monoclinic Sn3ZrSSe7 (Cm)
functional: hybrid DFT (HSE06)
theoretical band gap E_g: 0.59 eV

Cu2ZnGaTe4 (Fmm2)
functional: DFT (r2SCAN)
theoretical band gap E_g: 0.00 eV

monoclinic Ge2TeSe6 (C2/m), under biaxial strain of +0.8% in the (010) plane
functional: hybrid DFT (HSE06)
theoretical band gap E_g: 0.00 eV

monoclinic ordered Ba0.5Ca0.5TiO3 (Cm), at the lattice parameters of BaSrTi2O6
functional: HSEsol
theoretical band gap E_g: 3.57 eV

tetragonal Li2UO4 (lithium monouranate) (I4/mmm)
functional: SCAN
theoretical band gap E_g: 2.40 eV

tetragonal Ni3Bi (I4/mmm)
functional: hybrid DFT (HSE06)
remark: doubtful: it relaxed to a cell whose proportions differ from the given one's by over 8%
theoretical band gap E_g: 0.00 eV

WS2 (P-6m2), at 4.5 GPa
functional: rev-vdW-DF2
theoretical band gap E_g: 1.02 eV
expt.: WS2 (P-6m2): optical gap 2.0 eV (film, 1 layer, photoluminescence)

tetragonal LiLa2AgO2Te2 (P-4m2)
functional: DFT (PBEsol)
theoretical band gap E_g: 1.78 eV

tetragonal Sc2Ni9Ga (P4/mmm), ε_biax = +2.4% in the (001) plane, all other strains zero
functional: hybrid DFT (HSE06)
remark: doubtful: the cell isn't fully relaxed
theoretical band gap E_g: 0.00 eV

cubic RbTaO3 (rubidium tantalate) (Pm-3m)
functional: hybrid DFT (HSE06)
theoretical band gap E_g: 3.47 eV

monoclinic In4CuO7 (C2/m), at 8 gigapascals
functional: HSE12s
theoretical band gap E_g: 0.00 eV

rhombohedral Cu3Se2 (R32)
functional: DFT-LDA
theoretical band gap E_g: 0.00 eV